Computed values

rhombohedral MnCs$_{4}$As$_{2}$Cl$_{12}$ (space group R$\bar{3}$m) was studied in DFT (PBEsol), where its a-axis lattice constant equals 7.278 Å, its c equals 35.47 Å, its D$_{calc}$ equals 3.556 g/cm^3, its mean distance to the closest neighbouring atom equals 2.646 Å, its minimum first-shell coordination distance d$_{min}$ of Cl equals 2.335 Å and its distance from chlorine to the furthest atom in its first coordination sphere equals 2.725 Å. As measured, SnBaO3 (Pm-3m) has a shear modulus of 99.9 GPa (polycrystal, 95% dense, ultrasonic pulse-echo), a Young's modulus of 244 GPa (cubic, ceramic, 298 K, about 95% dense), a Poisson's ratio of 0.221 (polycrystal, 95% dense, ultrasonic pulse-echo), a longitudinal speed of sound of 6373 m/s (cubic, ceramic, about 95% dense, ultrasonic pulse-echo), a transverse speed of sound of 3333 m/s, or 3.333 km/s (cubic, single crystal, 298 K, flux-grown) and a Debye temperature of 497 K (single crystal, calorimetric, flux-grown, undoped). cubic SnBaO$_{3}$ was studied in MACE-MPA-0 (machine-learned potential), where its Hill-averaged shear modulus G$_{H}$ equals 83.01 GPa, its VRH-averaged elastic modulus E equals 206.1 GPa, its ν$_{VRH}$ equals 0.241, its longitudinal wave speed c$_{L}$ in a polycrystal equals 5.945 km/s, its transverse sound velocity v$_{t}$ of the polycrystalline aggregate equals 3.470 km/s and its Debye temperature from elastic constants equals 468.3 K. Within r²SCAN+rVV10, orthorhombic CoPtFe$_{2}$ (space group Pmmm) is found to have a net magnetic moment μ of 2.01 μB per atom. AgCu2Al (space group F-43m) (at 1.5 GPa) was studied in WC, where its mean density of states in a window of roughly ±0.2 eV centred on E$_{F}$ equals 0.259 states/eV per atom and its mean magnitude of the group velocity on the Fermi surface equals 12.66 10⁵ m/s. Within rev-vdW-DF2, trigonal MoWSTe$_{3}$ (space group P3m1) (uniaxial strain ∥ [11$\bar{2}$0]: -2%) is found to have an a-axis lattice constant of 3.428 Å, a c of 13.72 Å, a D$_{calc}$ of 8.362 g/cm^3, a mean distance to the closest neighbouring atom of 2.624 Å, a minimum first-shell coordination distance d$_{min}$ of S of 2.448 Å and a distance from sulfur to the furthest atom in its first coordination sphere of 2.465 Å. In the lab, unstrained ZnTe (F-43m) shows a volume of 28.22 Å³/atom (diffraction). zinc-blende ZnTe (uniaxial strain ∥ [110]: +1.5%) was studied in r2SCAN meta-GGA, where its atomic volume equals 28.5 Å3/atom. Within SCAN, MnFeBi (space group P-62m) is found to have a mean density of states in a window of roughly ±0.2 eV centred on E$_{F}$ of 0.668 states/eV per atom, a spin polarization near E$_{F}$ of -26.61 % and a maximum spin magnetic moment on a single atom of 3.912 μ_B. Within PBE+U, orthorhombic GaPtEu (space group Pnma) is found to have a maximum spin magnetic moment on a single atom of 6.730 μ_B.